Cd1 Co1 Cs2 O4 [P2₁/m, #11] by r2SCAN+U → computed minimum direct band gap 1.66 eV
MnPdF4 [I41md] by r2SCAN+U → density 4.83 g cm⁻³, formation energy with respect to competing phases 18 meV atom⁻¹
Ba1 Co1 O3 [P6₃/mmc, #194], double counting: following, kelvin: 600 by PBEsol+DMFT at 600 K, paramagnetic → energy gap from paramagnetic DMFT 0.0 eV, DMFT mass enhancement 1/Z 2.4, Sommerfeld coefficient γ per formula unit from DMFT 48.6 mJ/(mol K²), maximum persistent local magnetic moment along one axis in the paramagnetic state (DMFT) 0.8 Bohr magnetons, maximum instantaneous local moment along a single axis (DMFT) 1.57 Bohr magnetons
Ag1 Ga1 Si1 Te4 [I4̄, #82] by DFT-HSE06 → computed electronic band gap 0.9 eV
Cu1 Ga1 I4 [I4̄, #82] by DFT-PBE → volume 41 Å³/atom [expt.: volume = 35.91 Å³/atom (diffraction)]
In1 Sc1 Zr8 [P2₁/m, #11] by DFT-r2SCAN → incompressibility 91 GPa
Hf1 Mg1 Pt2 [Fm3̄m, #225] by DFT-r2SCAN → volume 17 Å³/atom
Mn1 S3 [R3̄, #148] by DFT-PBE → formation energy per atom -0.2 eV/atom
Fe1 Mo1 O7 V1 [P1̄, #2] by r2SCAN+U → density 2.26 g cm⁻³, formation energy with respect to competing phases 62 meV atom⁻¹
Cd2 Ga2 Sm1 [Imma, #74] by the Hubbard-I limit (on PBEsol, with multiplets scaled to measurement) → unoccupied 4f level position (E_F = 0) 1.10 eV, lanthanide valence in the Hubbard-I approximation 3
As1 Ce1 P1 Th1 [I4₁md, #109] by DFT-r2SCAN (remark: the magnetic order is undecided) → maximum local magnetic moment 0.95 Bohr magnetons, spontaneous magnetization 0.06 T, abs((N_↑ − N_↓)/(N_↑ + N_↓)) at E_F 11 %, energy by which FM order is favored over the best competing order -1 meV per magnetic atom
Cu2 La1 Li1 P2 [P3̄m1, #164] by DFT-r2SCAN → G-modulus 55 GPa, elastic modulus 139 GPa